* Cr<sub>2</sub>NaK<sub>3</sub>O<sub>8</sub> (No. 164), +3% [0001] uniaxial strain, lateral dimensions fixed: SevenNet-0 (machine-learned potential) strain-induced change in total energy 2.351 meV per atom, stress along the uniaxial loading direction (positive for tension) 1.433 GPa
* GaSBr, two-dimensional crystal, +0.5% in-plane biaxial strain: PET-MAD-S 1.6 (machine-learned potential) (remark: without LO-TO splitting) highest optical phonon frequency at Γ 370 1/cm
* β-HGaO<sub>2</sub>: DFT-r2SCAN atomic volume 7.9 A^3/atom; vs experiment: HGaO2 (Pnma): volume = 8.21 Å³/atom (303 K, diffraction)
* NbTa<sub>3</sub>Hf<sub>2</sub>C<sub>6</sub> (No. 8): optB88-vdW (remark: doubtful: it includes the strain energy of another functional's geometry) enthalpy of formation -0.86 eV/atom
* NiPS3 (C2/m), +3% uniaxial strain along [100], other dimensions held: PBE+D3(BJ) (remark: not the ground state) net magnetization 0.39 μB per atom
* NbTaP<sub>2</sub> (No. 44): PET-MAD-S 1.6 (machine-learned potential) bulk modulus 170 GPa
* CuCo (No. 65), under an applied pressure of 10 GPa: DFT-PBEsol net magnetization 0.78 μB per atom
* VSiCSn (No. 25): DFT-PBE (remark: not the ground state; doubtful) density of states within about 0.2 eV of the Fermi energy 0.784 states/eV per atom, Fermi velocity averaged over the Fermi surface 2.239 10⁵ m/s
* CrInO<sub>3</sub> (No. 33), +2.4% (100) biaxial strain, out-of-plane dimension fixed: PW91 m<sub>e</sub>* 0.34 m_e
* 2H beta-gallium(II) selenide, +0.8% (0001) biaxial strain: PBE+D3(BJ) frequency of the lowest Γ-point optical mode (negative values denote imaginary frequencies) 19.36 1/cm
* AgMo (No. 65), uniaxially strained by -1% along [001]: DFT-PBEsol density of states within about 0.2 eV of the Fermi energy 0.729 states/eV per atom
* Li<sub>6</sub>PBi (No. 187), +0.75% (0001) biaxial strain: DFT-PBE atomic volume 18.3 A^3/atom
* Mg<sub>2</sub>STe (No. 156), +2% (11-20) biaxial strain: MACE-MPA-0+D3(BJ) (machine-learned potential) strain-induced change in total energy 4.054 meV per atom, mean in-plane stress (negative in compression) 1.214 GPa
* InB4As5 (R3m): SevenNet-l3i5 (machine-learned potential) (remark: doubtful: it relaxed to a cell whose proportions differ from the given one's by over 8%) elastic tensor component C<sub>44</sub> 27.25 GPa, Poisson's ratio ν<sub>H</sub> in the Hill approximation 0.318, longitudinal wave velocity of the polycrystalline aggregate 4.928 km/s, transverse elastic wave velocity in the polycrystal 2.548 km/s, Debye temperature from elastic constants 337.5 K
* wurtzite beryllium telluride, uniaxially strained by -0.75% along [11-20]: DFT (LDA) strain-induced change in total energy 0.518 meV per atom, stress along the uniaxial loading direction (positive for tension) -0.870 GPa
* TiSiC2 (P3m1), -2.4% uniaxial strain along [1-100]: DFT-PBE strain-induced change in total energy 6.038 meV per atom, stress along the uniaxial loading direction (positive for tension) -6.717 GPa
* Ag<sub>2</sub>Gd<sub>3</sub>As<sub>3</sub> (No. 194): PBE+U a 4.372 Å, c-axis lattice parameter 22.47 Å
* InGa5PAs5 (P3m1): PET-OMAD-S (machine-learned potential) atomic volume 23.2 A^3/atom
* InGaAl2O6 (R3), +2.4% biaxial strain in the (0001) plane: DFT-PBE hole eff. mass (directional harmonic avg.) 1.694 m_e, strain-induced change in total energy 14.75 meV per atom, mean in-plane stress (negative in compression) 9.810 GPa
* NbMnBa<sub>4</sub>O<sub>8</sub> (No. 65): PBE+U largest local magnetic moment (spin contribution) 3.890 μB
* MgLa3 (Pm-3m): MACE-MPA-0 (machine-learned potential) enthalpy of formation -0.02 eV/atom
* Pb<sub>2</sub>FeLi<sub>6</sub> (No. 189): MACE-MPA-0 (machine-learned potential) shear modulus (VRH average) 8.73 GPa, Hill Young's modulus E<sub>H</sub> 23.52 GPa, elastic tensor component C<sub>11</sub> 48.39 GPa, elastic tensor component C<sub>12</sub> 12.21 GPa, elastic tensor component C<sub>13</sub> 11.11 GPa, elastic tensor component C<sub>33</sub> 65.27 GPa
* chalcopyrite silver gallium diselenide, uniaxially strained by -0.8% along [100]: PBE0@PBE calculated direct band gap 1.908 eV; vs experiment: unstrained AgGaSe2 (I-42d): band gap = 1.7 eV (optical absorption edge)
* Ti2CuAl (Cmmm): MACE-MPA-0 (machine-learned potential) atomic volume 15.3 A^3/atom